Simulation summary

Formula & Symmetry & lab value & Functional & Result \\
\hline
cobalt antimony sulfide (CoSbS) & P2_1/c & CoSbS (Pmn21): volume = 17.15 Å³/atom (diffraction) & PBEsol & mean atomic volume 16.5 Å³ per atom \\
BaMgOSb2Sr2 & I4mm & - & TASK & electron effective mass 0.42 m0 \\